Calculated properties

Crystal; Symmetry; Case; Functional; Remark; Result; expt.
L12 Pd3Ti; -; +2% biaxial strain parallel to (001), zero out-of-plane strain; WC; without LO-TO splitting; top optical phonon 198 cm-1; -
SSe2TeZr2; P3m1, No. 156; -; HSE06+D3(BJ); -; bulk modulus 41 GPa; -
LaAgPt2Zn2; Cccm; -; r2SCAN; -; calculated band gap 0.00 eV; -
CdHgSe2Te2Zn2; P2, No. 3; -; HSE06; -; volume 29.0 Å³/atom; -
MgO2Zn; P-4m2, No. 115; -; r2SCANh; -; calculated smallest direct gap 3.390 eV; MgO2Zn (alloy, P63mc): band gap = 4.5 eV (film)
HfMgN2; I4_1/amd, No. 141; -; r2SCAN; -; volume 11.1 Å³/atom; -
GaIn2NSb2; P3m1, No. 156; +3% biaxial strain parallel to (11-20), zero out-of-plane strain; r2SCAN+SOC; -; calculated band gap 0.00 eV; -
O4SnV; I4_1md, No. 109; -; r2SCAN; -; volume 11.0 Å³/atom; -